CsLaS2 (space group R-3m); DFT-r2SCAN (remark: doubtful); directionally averaged hole effective mass (harmonic mean) 0.845 m_0
FeHf$_{3}$ (space group Pm-3n); r²SCAN+rVV10 (remark: not the ground state); DOS near E$_{F}$ (about ±0.2 eV) 1.110 states/eV per atom; degree of spin polarisation around E$_{F}$ 3.27 %; largest on-site spin moment 2.734 Bohr magnetons
C22H18Cl2N2Pd (space group P-1), at 6 GPa; r²SCAN+rVV10; calculated direct gap E$_{g}$,dir 2.695 eV
LiAu$_{7}$ (space group I4/mmm); DFT-PBEsol; calculated VBM–CBM gap 0.00 eV
Fe$_{2}$Sr$_{3}$O$_{5}$ (space group Cmmm); DFT-r2SCAN; a 4.004 Å; lattice parameter b 20.79 Å; lattice parameter c 3.397 Å; ρ 5.339 g cm⁻³; mean nearest-neighbour (NN) spacing 2.150 Å
V5Ru4Ni (space group P4/mmm); PET-OMat-S (machine-learned potential); lowest q = 0 optical phonon frequency ν$_{opt}$ (minus sign if imaginary) 64.90 cm⁻¹
Bi$_{2}$Ba$_{5}$O$_{2}$ (space group P4/mmm); SCAN; directionally averaged hole effective mass (harmonic mean) 0.189 m_0
BiAlS (space group Pnma); DFT-r2SCAN; formation energy per atom -0.63 eV per atom
V$_{5}$Si (space group Cmmm), biaxial ε$_{∥}$ = -2%, (001) plane; PET-MAD-S 1.6 (machine-learned potential); E$_{strain}$ 11.56 meV per atom; average in-plane stress (σ$_{xx}$ + σ$_{yy}$)/2 (tensile > 0) -7.187 GPa
Ta$_{2}$O$_{5}$ (space group Pnma); DFT-HSE06; strong optical absorption onset E$_{onset}$ at 10 μm⁻¹ 5.026 eV; optical reflectance for 589 nm light 12.61 %; refractive index at a wavelength of 589 nm 2.101; optical extinction coefficient at a wavelength of 589 nm 0.000; refractive index at a wavelength of 193 nm 2.380; optical extinction coefficient at a wavelength of 193 nm 1.323; vs expt.: Ta2O5 (phase not stated): refractive index = 2.28 (at 400 nm)
In$_{2}$MnS$_{2}$Se$_{2}$ (space group C2), ferromagnetic alignment; DFT-HSE06; largest on-site spin moment 4.423 Bohr magnetons
PtIrBaO$_{6}$ (space group P312), +1% (0001) biaxial strain, out-of-plane dimension fixed; DFT-PBEsol; DOS near E$_{F}$ (about ±0.2 eV) 0.718 states/eV per atom; degree of spin polarisation around E$_{F}$ 9.18 %; largest on-site spin moment 0.684 Bohr magnetons
CoIrSc$_{2}$ (space group P4/mmm), P4/mmm ordering, 33% unlike pairs; DFT-PBEsol; cell volume per atom 15.4 A^3/atom
FeTi$_{3}$O$_{6}$ (space group Cmc2$_{1}$); LAK (remark: doubtful); largest on-site spin moment 3.394 Bohr magnetons
CrVP$_{8}$ (space group C2); PET-OMat-S (machine-learned potential); formation energy per atom -0.32 eV per atom
Ti$_{2}$Sr$_{2}$P$_{2}$OF$_{2}$ (space group I4/mmm); SevenNet-l3i5 (machine-learned potential); cell volume per atom 17.4 A^3/atom
Ni$_{2}$Pd$_{9}$Se (space group P4/mmm); DFT-PBEsol; ρ 11.26 g cm⁻³; mean nearest-neighbour (NN) spacing 2.681 Å; a 3.827 Å; lattice parameter c 11.63 Å; average distance from the Se site to its 12 nearest neighbors 2.776 Å
CoPdNi4 (space group Pm); PET-OMat-S (machine-learned potential); G$_{Hill}$ 85.29 GPa; modulus of elasticity (Hill average) 222.5 GPa; Poisson's ratio (Hill) 0.305; aggregate compressional wave velocity V$_{P}$ 5.648 km s⁻¹; polycrystalline transverse sound velocity 2.994 km s⁻¹; Debye temperature (elastic) 439.6 K
MoWTaS$_{6}$ (space group Cm); r²SCAN+D3(BJ); shortest center-to-vertex distance in the Ta coordination polyhedron 2.436 Å; longest Ta–X distance (X = first-shell neighbor) 2.457 Å
C$_{10}$H$_{8}$N$_{2}$ (space group P2$_{1}$/c), at p = 3 GPa; HSE06+D3; a 3.613 Å; lattice parameter b 8.996 Å; lattice parameter c 10.85 Å; ρ 1.471 g cm⁻³; mean nearest-neighbour (NN) spacing 1.160 Å; shortest center-to-vertex distance in the N coordination polyhedron 1.168 Å; vs expt.: C10H8N2 (P21/c): a = 3.975, b = 9.263, c = 11.591 Å (100 K, diffraction, on the paper's own axes)
Sb3S3O2 (space group I4/mmm), -1.5% biaxial strain in the (001) plane; r²SCAN+D3(BJ); E$_{strain}$ 6.453 meV per atom; average in-plane stress (σ$_{xx}$ + σ$_{yy}$)/2 (tensile > 0) -3.685 GPa
Al$_{4}$NiGd$_{2}$Si$_{2}$ (space group I4/mmm); DFT-r2SCAN; net magnetization 1.61 μB/atom
PbMnSb$_{2}$O$_{8}$ (space group Cmmm), fixed MnSnSb$_{2}$O$_{8}$ cell; DFT-HSE06; calculated VBM–CBM gap 0.00 eV
Co$_{7}$Ti (space group Fm-3m); DFT-r2SCAN (remark: doubtful); a 7.132 Å; ρ 8.430 g cm⁻³; mean nearest-neighbour (NN) spacing 2.521 Å
RhK$_{2}$CsO$_{2}$ (space group I4/mmm), biaxial ε$_{∥}$ = +2%, (001) plane; DFT-r2SCAN; calculated VBM–CBM gap 1.69 eV
cubic TaNaO$_{3}$ (space group Pm-3m); mBJ+SOC (remark: doubtful); directionally averaged hole effective mass (harmonic mean) 1.868 m_0
Hg$_{2}$SO$_{4}$ (space group P2/c); MACE-MPA-0+D3(BJ) (machine-learned potential); cell volume per atom 17.3 A^3/atom; vs expt.: volume = 16.59 Å³/atom (295 K, diffraction)
hexagonal La$_{2}$O$_{3}$, +2% uniaxial deformation along [11-20]; PBE0@PBE; calculated direct gap E$_{g}$,dir 6.549 eV; vs expt.: La2O3 (C-form, Ia-3): optical gap = 5.6 eV (film, onset of strong absorption, UV absorption edge)
CsHTe (space group P21/m), at 1 GPa; DFT-r2SCAN; calculated VBM–CBM gap 2.00 eV
Be4CdS5 (space group P3m1); DFT-r2SCAN; directionally averaged hole effective mass (harmonic mean) 0.759 m_0
PbAg$_{8}$ (space group I4/mmm); DFT-HSE06; calculated VBM–CBM gap 0.00 eV
Ti2TaMoC3 (space group P-1), P-1 order with 80% unlike pairs; DFT-HSE06; DOS near E$_{F}$ (about ±0.4 eV) 0.334 states/eV per atom